Simulation summary

At the r2SCANh level, Sc2AgAsSe2 (I-4m2) shows a computed electronic band gap of 1.86 eV.

At the PBEsol+DMFT level, V2PtS6 (C2/m) shows a maximum long-time d-shell magnetic moment in the paramagnetic phase of 0.087 Bohr magnetons, a largest instantaneous d-shell moment m_inst of 1.752 Bohr magnetons and a m*/m_band of 1.065.

At the DFT-r2SCAN level, SrBiFeNbO6 (R3) (-2.25% biaxial strain in the (0001) plane, other dimensions held) shows an average nearest-neighbour interatomic distance of 2.050 Å, a minimum first-shell coordination distance d_min of O of 1.907 Å and a maximum distance from O to its first-shell neighbors of 2.127 Å.

At the PET-OMat-S (machine-learned potential) level, Ti2Ge2Te7 (C2/m) shows an E_form of -0.26 eV per atom.

At the DFT-r2SCAN level, HfMnCu2S4 (I-42m) (-1% biaxial strain in the (010) plane) shows a cell volume per atom of 20.0 Å3/atom.

Measurements on Ba2FeMoO6 (Fm-3m) find an ordered moment of 4.1 μB (for Fe, give or take 0.1, at 10 K, by neutron diffraction, on a powder). At the SOGGA level, double perovskite Ba2FeMoO6 (Fm-3m) (-1.6% biaxial strain in the (110) plane) shows a mean density of states in a window of roughly ±0.2 eV centred on EF of 0.184 states/eV per atom, a spin polarization around the Fermi energy of -99.97 % and a largest local spin magnetic moment μ_spin of 3.700 Bohr magnetons.

According to DFT-HSE06, Ca2RuCoSn4 (Amm2) (+1.5% biaxial strain in the (001) plane, other dimensions held) has a mean density of states in a window of roughly ±0.2 eV centred on EF of 0.419 states/eV per atom, a strain-induced change in total energy of 6.032 meV/atom and an avg. in-plane stress (+ = tension) of 2.910 GPa.

At the rev-vdW-DF2 level, B2 AlFe (+1.6% biaxial strain in the (111) plane) shows a magnetic moment of 0.32 μB per atom.

According to PET-OMat-S (machine-learned potential), Y2Ga2Ge2N (I4/mmm) has a cell volume per atom of 19.0 Å3/atom.

At the DFT-PBEsol level, Ba2KRbSb2 (P-6m2) (remark: doubtful: the gap is so narrow that the bands may be inverted) shows an electron band mass of 0.26 m₀.

According to DFT-HSE06, Sc2Sr2O5 (P4/mmm) (on the lattice of Sr2Lu2O5) has an average nearest-neighbour interatomic distance of 2.248 Å and a mean distance between the scandium site and the 5 closest atoms of 2.112 Å.

According to DFT-PBEsol, NbRu2Zn (Fm-3m) has a mean density of states in a window of roughly ±0.2 eV centred on EF of 0.873 states/eV per atom, an average Fermi velocity of 3.549 10⁵ m/s, a polycrystalline shear modulus in the Voigt-Reuss-Hill approximation of 89.49 GPa, a Young's modulus (Voigt–Reuss–Hill average) of 239.1 GPa, an elastic constant C11 of 323.8 GPa and an elastic constant C12 of 202.3 GPa.

At the PBEsol+DMFT level, Ba4CuAgSb2O8 (I4/mmm) shows a maximum long-time d-shell magnetic moment in the paramagnetic phase of 0.010 Bohr magnetons, a largest instantaneous d-shell moment m_inst of 0.357 Bohr magnetons and a m*/m_band of 1.000.

According to DFT-PBEsol, Y3Te2Se2 (C2/m) has a cell volume per atom of 28.3 Å3/atom.

At the r2SCAN+rVV10 level, Cu2CoLa6Ba3 (P-31m) (P-31m order with 67% unlike pairs) shows a computed electronic band gap of 0.00 eV.

At the HISS level, Lu2NBi (P4/nmm) shows a cell volume per atom of 21.9 Å3/atom.